1. ε-InSe, biaxially strained by +2.4% in the (0001) plane: HSE06+D3(BJ) computed lowest direct bandgap 0.677 eV [measured: unstrained InSe (P-6m2): band gap 1.31 eV (4 K, near-band-edge photoluminescence peak)]
2. K₃Rb₃TeS₂Se₃ (R3, no. 146), under uniaxial strain of +1.5% in the [11̄00] direction, other dimensions fixed: DFT-LDA computed lowest direct bandgap 0.904 eV